Simulation summary

cubic CdNi3Sn4O12 [Im-3, No. 204]
functional: PBE+U
lattice constant a: 7.787 Å

trigonal Ag5Pb2O6 [P-31m, No. 162]
functional: PBE
lattice constant a: 6.056 Å
lattice constant c: 6.503 Å
density: 8.440 g/cm³
mean distance to the nearest neighbour: 2.184 Å
experiment: a = 5.941, c = 6.435 Å (diffraction)

hexagonal AlBNP [P-6m2, No. 187], [11-20] axis strained uniaxially by +2%
functional: PBE+D3(BJ)
lattice constant a: 3.156 Å
lattice constant c: 6.519 Å
density: 2.411 g/cm³
mean distance to the nearest neighbour: 1.827 Å
shortest distance from B to its first shell of neighbours: 1.824 Å
longest distance from B to its first shell of neighbours: 1.841 Å

orthorhombic ordered RbCl0.6Br0.4 [Immm, No. 71], +0.5% biaxial strain parallel to (001)
functional: PBEsol
lattice constant a: 4.717 Å
lattice constant b: 6.703 Å
lattice constant c: 23.47 Å
density: 3.104 g/cm³
mean distance to the nearest neighbour: 3.291 Å
shortest distance from Rb to its first shell of neighbours: 3.263 Å

orthorhombic Mo5B6 [Cmmm, No. 65], +3% biaxial strain parallel to (001)
functional: PBEsol
lattice constant a: 3.159 Å
lattice constant b: 22.95 Å
lattice constant c: 3.067 Å
density: 8.134 g/cm³
mean distance to the nearest neighbour: 2.072 Å
shortest distance from Mo to its first shell of neighbours: 2.289 Å

monoclinic Na2CeYSe4 [C2/m, No. 12]
functional: PBEsol
lattice constant a: 13.96 Å
lattice constant b: 4.164 Å
lattice constant c: 7.216 Å
density: 4.751 g/cm³
mean distance to the nearest neighbour: 2.899 Å
β of the conventional cell: 99.93 °

rhombohedral PtBiSb [R3, No. 146], -1.5% biaxial strain parallel to (0001)
functional: r2SCAN
lattice constant a: 9.241 Å
lattice constant c: 11.69 Å
density: 12.12 g/cm³
mean distance to the nearest neighbour: 2.703 Å
shortest distance from Sb to its first shell of neighbours: 2.647 Å
longest distance from Sb to its first shell of neighbours: 2.923 Å

Ag4TeO5 [P-1], +1% biaxial strain in the (010) plane
functional: PBEsol
lattice constant a: 6.075 Å
lattice constant b: 6.234 Å
lattice constant c: 8.522 Å
density: 7.606 g/cm³
mean distance to the nearest neighbour: 2.060 Å
shortest distance from Ag to its first shell of neighbours: 2.078 Å